HSE06 gives AuGeAs in P3m1 a calculated band gap of 0.00 eV.

HSE06 gives ordered Cd₀.₅Zn₀.₅S₀.₅Se₀.₅ in P4̄m2 a calculated band gap of 2.07 eV. Experimentally, Cd0.5Zn0.5S0.5Se0.5 (wurtzite, P63mc) has a band gap of 2.45 eV (film, 300 K, optical transmission).